{"compound": "monoclinic AlB₇N₆P₂", "space_group": "Cm, monoclinic", "system": "pressurized to 1.5 GPa", "method": "PBE+D3(BJ)", "cell length a [Å]": 25.65, "length of lattice vector b [Å]": 2.719, "lattice constant c [Å]": 4.781, "density [g/cm3]": 2.490, "average nearest-neighbor distance [Å]": 1.532, "shortest Al–X distance (X in the first shell) [Å]": 1.704}
{"compound": "orthorhombic BAl₃P₂As₂", "space_group": "Pmm2, orthorhombic", "method": "DFT (PBE)", "remark": "doubtful", "mean clamped-ion dielectric constant": 9.802, "long-wavelength refractive index n∞ averaged over polarisation directions": 3.131}
{"compound": "Heusler MnCo₂Ge", "method": "PW91", "near-Fermi-level density of states (DOS, window half-width ≈ 0.2 eV) [states/eV per atom]": 0.314, "⟨vF⟩ [10⁵ m/s]": 5.195, "spin polarization ratio near the Fermi energy [%]": 95.62, "highest spin magnetic moment among all atomic sites [Bohr magnetons]": 3.124, "experiment": "ordered moment 3.25 μB (for Mn, XMCD)"}
{"compound": "monoclinic Cd₃SiGe₂N₆", "space_group": "C2/m, monoclinic", "system": "constrained to the Zn₃SiGe₂N₆ lattice", "method": "revTPSS", "electron effective mass m* [mₑ]": 0.23}
{"compound": "trigonal InGaP₂", "space_group": "P3m1, trigonal", "method": "vdW-DF", "remark": "without LO-TO splitting", "highest optical phonon frequency at Γ [cm-1]": 322, "experiment": "InGaP2 (alloy, F-43m): highest zone-centre phonon 372 cm⁻¹ (infrared transmission)"}
{"compound": "tetragonal BaPbHf₂O₆", "space_group": "P4/mmm, tetragonal", "method": "DFT (PBE)", "remark": "without LO-TO splitting", "highest optical phonon frequency at Γ [cm-1]": 732}
{"compound": "cubic Ti₄Ni₇Ge₆", "space_group": "Im3̄m, cubic", "method": "DFT (PBE)", "remark": "doubtful: it includes the strain energy of another functional's geometry", "enthalpy of formation [eV/atom]": -0.47}
{"compound": "tetragonal tin(IV) oxide", "space_group": "I4/mmm, tetragonal", "method": "HSE06@PBE", "calculated Eg (direct) [eV]": 3.607, "experiment": "SnO2 (tetragonal, P42/mnm): band gap 3.6 eV"}
{"compound": "HfZr3S8", "space_group": "P-4m2", "method": "DFT (PBE)", "lowest optical phonon frequency at Γ (imaginary shown as negative) [cm-1]": -69.73}
{"compound": "HCrO2", "space_group": "Pm", "method": "DFT (PBEsol)", "shortest Cr–X distance (X in the first shell) [Å]": 1.975, "first-shell Cr bond distance (max.) [Å]": 1.982}
{"compound": "rock-salt AgCl", "space_group": "Fm-3m", "system": "+2.4% biaxial strain in the (111) plane, other dimensions held", "method": "DFT (PBEsol)", "calculated Eg (direct) [eV]": 2.853, "experiment": "unstrained AgCl (Fm-3m): smallest direct gap 5.15 eV (single crystal, direct transition at zone centre)"}
{"compound": "ZrTiN2O", "space_group": "Cm", "method": "DFT (PBEsol)", "electron effective mass m* [mₑ]": 1.16}
{"compound": "trigonal GaAlSeS", "space_group": "P3m1, trigonal", "method": "MACE-MPA-0+D3(BJ) (machine-learned potential)", "enthalpy of formation [eV/atom]": -0.72}
{"compound": "monoclinic Ga₂Al₂N₃Sb", "space_group": "Pm, monoclinic", "method": "SCAN", "calculated band gap [eV]": 0.00}
{"compound": "tetragonal MgCdSi", "space_group": "I4̄m2, tetragonal", "method": "DFT (PBEsol)", "cell length a [Å]": 4.815, "lattice constant c [Å]": 5.577, "density [g/cm3]": 4.233, "average nearest-neighbor distance [Å]": 2.782}
{"compound": "rhombohedral Sb₂Se₂Te", "space_group": "R3̄m, rhombohedral", "system": "uniaxial [11̄00] strain of -0.5%", "method": "PBE+D3(BJ)", "atomic volume [Å3/atom]": 27.8, "experiment": "unstrained Sb2Se2Te (R3m): volume 28.79 Å³/atom (diffraction)"}